Simulation summary

When Li2Ta2Se3S in P3m1 is calculated with PBEsol, the mean electron effective mass is 0.44 electron masses.

When Cs3RbOI2 in Immm is calculated with PBEsol (remark: without LO-TO splitting), the highest zone-center phonon frequency is 220 cm⁻¹.

When orthorhombic Co5Mo in No. 65 (under biaxial strain of -1.5% in the (100) plane) is calculated with MACE-MPA-0 (machine-learned potential), the volume is 11.2 Å³ per atom.

We ran PBEsol on monoclinic Cu5Ta in No. 12 and found that its formation energy is 0.10 eV per atom.

When trigonal CoIrO6Pb in No. 162 is calculated with MACE-MPA-0 (machine-learned potential), the volume is 12.3 Å³ per atom.

When hexagonal CSi in No. 194 is calculated with N12 (remark: doubtful: it includes the strain energy of another functional's geometry), the formation energy is 0.27 eV per atom. In experiments on CSi (3C, F-43m), the formation enthalpy is -62.7 kJ/mol (298 K).

We ran PET-MAD-S 1.6 (machine-learned potential) on tetragonal Ag3InY4 in No. 123 and found that its bulk modulus is 63 GPa.

When monoclinic ordered Rb0.4Na0.6Br in No. 12 is calculated with SCAN, the hole mass (harmonic mean over directions) is 1.392 m_e.

We ran HISS+SOC on rhombohedral AuGaSeTe in No. 160 and found that its calculated band gap is 0.00 eV.

We ran PBEsol on Zr3Co4Si4 in Immm (-0.8% biaxial strain in the (001) plane) and found that its volume is 13.6 Å³ per atom.

When Ni4Ga3Ge in R3 is calculated with WC, the density of states within about 0.2 eV of the Fermi level is 0.250 states/eV per atom.

We ran HSE06 on tetragonal Co2FeNi in No. 119 (remark: doubtful: it includes the strain energy of another functional's geometry) and found that its formation energy is -0.10 eV per atom.

We ran MS-PBEl on tetragonal CuLa2O2PdSb2 in No. 115 and found that its calculated band gap is 0.00 eV.

We ran r2SCAN on tetragonal Al4Co4Ir2NiPtTi4 in No. 121 (+1% uniaxial deformation along [001]) and found that its density of states within about 0.4 eV of the Fermi level is 0.332 states/eV per atom, its spin polarisation near the Fermi level is 71.12 %, its largest spin moment on one atom is 1.460 μB, its energy relative to the unstrained cell is 0.698 meV/atom and its uniaxial stress, positive in tension is 1.814 GPa.

When cubic BaHgNaSb in No. 216 is calculated with HSE06, the lattice constant a is 8.068 Å, the density is 6.105 g/cm³ and the mean distance to the nearest neighbour is 3.493 Å.

We ran PBEsol on trigonal AlBN2 in No. 156 (+1.5% biaxial (0001) strain at constant perpendicular cell length) and found that its static dielectric constant is 11.1.

When rhombohedral Hf2Mo2V3 in No. 166 is calculated with PBEsol, the volume is 15.7 Å³ per atom.

We ran r2SCAN on hexagonal GdIn2 in No. 191 and found that its density of states within about 0.2 eV of the Fermi level is 0.485 states/eV per atom, its mean Fermi velocity is 5.778 10⁵ m/s, its spin polarisation near the Fermi level is -38.37 % and its largest spin moment on one atom is 6.897 μB.

We ran r²SCAN+D3(BJ) on C6H8O2 in C2/c (at 4 GPa) and found that its lattice constant a is 18.97 Å, its lattice constant b is 3.478 Å, its lattice constant c is 14.36 Å, its density is 1.597 g/cm³, its mean distance to the nearest neighbour is 1.096 Å and its shortest distance from H to its first shell of neighbours is 1.021 Å. Experiment gives C6H8O2 (C2/c) a = 20.01, b = 4.02, c = 15.82 Å (X-ray rotation and precession photographs, on the paper's own axes).

We ran HSE06 on orthorhombic AsCaLi2P in No. 42 (Fmm2 ordering) (remark: doubtful: it includes the strain energy of another functional's geometry) and found that its formation energy is -0.90 eV per atom.

We ran r2SCAN on monoclinic AlGa2In3P6 in No. 6 (at 3 GPa) and found that its lattice constant a is 5.617 Å, its lattice constant b is 3.956 Å, its lattice constant c is 11.91 Å, its density is 4.372 g/cm³, its mean distance to the nearest neighbour is 2.380 Å and its shortest distance from In to its first shell of neighbours is 2.494 Å.

When hexagonal ordered Si0.5Sn0.5 in No. 186 is calculated with PBEsol, the lowest optical phonon at the zone centre (negative if imaginary) is 48.19 cm⁻¹.

We ran PBEsol on rhombohedral HfLu2O6Sr in No. 148 and found that its lowest optical phonon at the zone centre (negative if imaginary) is 93.26 cm⁻¹.

When tetragonal CuSiY in No. 129 (at 1.5 GPa) is calculated with AM05, the volume is 17.6 Å³ per atom. Experimentally, CuSiY (P63/mmc) at ambient pressure has a volume of 18.49 Å³/atom (diffraction).

We ran PBEsol on tetragonal Al3AuTi4 in No. 123 and found that its formation energy is -0.42 eV per atom.

When a free-standing 2D crystal of S2Sb2Se (biaxially strained in plane by +1.5%) is calculated with PBEsol+D3(BJ), the hole mass (harmonic mean over directions) is 0.739 m_e.

When monoclinic AlLaPbS4 in No. 11 (lattice fixed to that of BaLaAlS4) is calculated with PBEsol (remark: doubtful), the mean electron effective mass is 0.69 electron masses.

We ran r2SCAN on trigonal Ga2Pt2Zn in No. 164 and found that its density of states within about 0.2 eV of the Fermi level is 0.272 states/eV per atom, its shear modulus (Hill average) is 48.85 GPa, its Young's modulus (Hill average) is 132.7 GPa, its elastic constant C11 is 214.6 GPa, its elastic constant C12 is 117.4 GPa and its elastic constant C13 is 120.8 GPa.

When tetragonal Ag2CoS4Sn in No. 82 (under biaxial strain of -1% in the (001) plane) is calculated with PBEsol, the largest spin moment on one atom is 1.891 μB, the energy relative to the unstrained cell is 0.768 meV/atom and the mean in-plane stress, positive in tension is -0.579 GPa.

When orthorhombic CuSSc2 in No. 63 is calculated with r2SCAN, the density of states within about 0.2 eV of the Fermi level is 0.485 states/eV per atom.

We ran HSE06+D3 on hexagonal Xe in No. 194 (-3.6% biaxial (0001) strain at constant perpendicular cell length) and found that its calculated smallest direct gap is 7.359 eV, its energy relative to the unstrained cell is 3.206 meV/atom and its mean in-plane stress, positive in tension is -0.199 GPa. Experiment gives unstrained Xe (Fm-3m) a band gap of 9.28 eV (experimental value quoted from Haensel et al.).

When orthorhombic Ga2GeMgN4 in No. 25 (lattice fixed to that of MgGa2SnN4) is calculated with r2SCAN, the calculated smallest direct gap is 1.012 eV.